Simulation summary

Crystal & Symmetry & experiment & Theory & E_f [eV per atom] \\
\hline
orthorhombic CaAuCd & No. 62 & - & r2SCAN & -0.67 \\
orthorhombic Tl2Cu2SnS4 & No. 72 & - & r2SCAN+rVV10 & -0.41 \\
Dy5Au2Sb & I4/mcm & - & r2SCAN & -0.89 \\
CdAl2SnAs4 & I-42m & - & HSE06+D3 & -0.33 \\
orthorhombic Li2Mn(CO3)2 & No. 43 & - & HSE06 & -1.83 \\
orthorhombic PbB4O7 & No. 31 & formation enthalpy = -683 kcal/mol, or -2.47 eV/atom (polycrystal, 298 K, solution calorimetry) & r2SCAN & -2.42 \\
tetragonal Sr20Au7SbO32 & No. 121 & - & r2SCANh & -2.18 \\
tetragonal BaCrO4 & No. 88 & BaCrO4 (Pnma): formation enthalpy = -1446 kJ/mol (298 K) & r2SCAN+rVV10 & -2.60 \\
cubic Hf2MoIr & No. 225 & - & r2SCAN & -0.64 \\
AlN & - & formation enthalpy = -76.1 kcal/mol (298 K, dissociation pressure) & r2SCAN & -1.63 \\
tetragonal ordered Hg0.5Zn0.5SnAs2 & No. 82 & - & r2SCAN+rVV10 & -0.14 \\
alpha-MnMoO4 & C2/m & formation enthalpy = -1190 kJ/mol (298 K, thermochemical tables) & r2SCAN & -2.14 \\
rhombohedral Sc15In16SbO48 & No. 146 & - & r2SCANh & -2.74 \\
monoclinic Ca2Ti3O8 & No. 12 & - & HSEsol & -3.36 \\
monoclinic In24MoSi23O72 & No. 5 & - & r2SCAN & -2.33 \\
triclinic ScP3O9 & No. 2 & - & r2SCAN & -2.68 \\